Simulation summary

Fe4 Si7 Ti4 (space group #139) by r2SCAN meta-GGA -> highest magnetic moment on any atom 1.56 μB, μ_0M_s 0.00 T, absolute spin polarisation at the Fermi level 0.00 %, lowest energy among non-FM spin configurations, referenced to FM -30 meV per magnetic atom
MnGeO₃ ilmenite by r2SCAN+U+rVV10 -> highest magnetic moment on any atom 4.15 μB, μ_0M_s 0.00 T, lowest energy among non-FM spin configurations, referenced to FM -43 meV per magnetic atom [lab value: ordered moment 4.6 μB (for Mn, at 4.2 K, by neutron diffraction, on a powder)]
calcite-type FeBO₃ by r2SCAN+U+rVV10 -> highest magnetic moment on any atom 4.05 μB, μ_0M_s 0.00 T, lowest energy among non-FM spin configurations, referenced to FM -114 meV per magnetic atom [lab value: ordered moment 4.7 μB (for Fe, 77 K), saturation magnetisation 0.0115 T (300 K, weak ferromagnetic moment)]
Ag1 Cr1 P2 Se6 (space group #5) by r2SCAN+rVV10 (remark: the magnetic order is undecided) -> highest magnetic moment on any atom 2.91 μB, μ_0M_s 0.15 T, lowest energy among non-FM spin configurations, referenced to FM 0.0 meV per magnetic atom
Ni7 Tc3 (space group #12) by r2SCAN meta-GGA -> highest magnetic moment on any atom 1.15 μB, μ_0M_s 0.00 T, absolute spin polarisation at the Fermi level 0.00 %, lowest energy among non-FM spin configurations, referenced to FM -24 meV per magnetic atom
TiAg15 (space group P4/mmm) by r2SCAN meta-GGA -> highest magnetic moment on any atom 1.38 μB, μ_0M_s 0.00 T, absolute spin polarisation at the Fermi level 0.00 %, lowest energy among non-FM spin configurations, referenced to FM -43.9 meV per magnetic atom
Cl6 Li1 Ti2 (space group #162) by r2SCAN+rVV10 (remark: the magnetic order is undecided) -> highest magnetic moment on any atom 1.15 μB, μ_0M_s 0.18 T, lowest energy among non-FM spin configurations, referenced to FM 0.0 meV per magnetic atom
ZrMoO4 (space group P2/c) by r2SCAN meta-GGA -> highest magnetic moment on any atom 1.07 μB, μ_0M_s 0.32 T, lowest energy among non-FM spin configurations, referenced to FM 2 meV per magnetic atom
La24 Mn1 O48 Ti7 (space group #8) by HSE06 hybrid DFT (remark: the magnetic order is undecided) -> highest magnetic moment on any atom 3.96 μB, μ_0M_s 0.01 T
Ni1 Rh8 (space group #139) by r2SCAN meta-GGA -> highest magnetic moment on any atom 0.76 μB, μ_0M_s 0.00 T, absolute spin polarisation at the Fermi level 0.00 %, lowest energy among non-FM spin configurations, referenced to FM -14 meV per magnetic atom
Cr1 O2 (space group #62) by r2SCAN+U+rVV10 -> highest magnetic moment on any atom 1.87 μB, μ_0M_s 0.76 T, absolute spin polarisation at the Fermi level 100 %, lowest energy among non-FM spin configurations, referenced to FM 64 meV per magnetic atom [lab value: Cr1 O2 (P42/mnm): saturation magnetisation 0.647 T (298 K)]
F48 Fe1 In8 P7 (space group #1) by r2SCAN meta-GGA (remark: the magnetic order is undecided) -> highest magnetic moment on any atom 3.89 μB, μ_0M_s 0.06 T, lowest energy among non-FM spin configurations, referenced to FM 0.0 meV per magnetic atom